Task: estimate the PET-MAD-S 1.6+D3(BJ) (machine-learned potential) result for orthorhombic TiSSe (#24) (-1% strain applied along the [010] axis).
Answer: volume 26 Å³/atom

Task: estimate the GFN1-xTB (tight binding) result for hexagonal titanium dioxide (TiO₂) (#194) (at 8 GPa).
Answer: volume 19 Å³/atom
Measurements on TiO2 (P42/mnm) at ambient pressure find a volume of 10.39 Å³/atom (300 K, diffraction).

Task: estimate the PET-OMat-S (machine-learned potential) result for rhombohedral CoRh₃Bi₄S₄ (#146).
Answer: volume 19 Å³/atom

Q: What does PET-OMat-S (machine-learned potential) give for BaSrTi2O6 (P4/mmm) (+1.6% biaxial strain in the (001) plane)?
A: The volume is 13 Å³/atom.

Task: estimate the SOGGA result for Cd2Zn3Se3Te2 (R3m).
Answer: volume 27 Å³/atom

Q: What does MACE-MPA-0+D3(BJ) (machine-learned potential) give for C6N4 (P-43m) (remark: doubtful)?
A: The volume is 7 Å³/atom.

Q: What does DFT (r2SCAN) give for tetragonal BaPbTiNbO₆ (#139) (at 1.5 GPa)?
A: The volume is 13 Å³/atom.

Q: What does DFT (PBEsol) give for orthorhombic ScCoAlGa (#36)?
A: The volume is 15 Å³/atom.

Q: What does SOGGA give for hexagonal hafnium nitride (HfN) (#189) (-1.5% biaxial strain parallel to (0001))?
A: The volume is 12 Å³/atom.
When unstrained HfN (Fm-3m) is measured, the volume is 11.53 Å³/atom (diffraction).

Q: What does MACE-MPA-0 (machine-learned potential) give for hexagonal CsGdO₂ (#194)?
A: The volume is 19 Å³/atom.

Task: estimate the OFR2 result for NaLiCuF6 (P-31c).
Answer: volume 12 Å³/atom

Q: What does DFT (r2SCAN) give for Sc3CoAl3Ge2 (P-62m)?
A: The volume is 17 Å³/atom.

Task: estimate the DFT (r2SCAN) result for ε-Fe2N-type ditungsten carbide (+0.8% strain applied along the [0001] axis).
Answer: volume 13 Å³/atom

Task: estimate the DFT (PBEsol) result for orthorhombic Ti₃Mo₅ (#44).
Answer: volume 15 Å³/atom

Q: What does r2SCAN+D3(BJ) give for C12H12Cl4AuN2 (P-1) (at 0.5 GPa)?
A: The volume is 11 Å³/atom.

Q: What does MACE-MPA-0 (machine-learned potential) give for trigonal CdZn₂SeTe₂ (#156)?
A: The volume is 30 Å³/atom.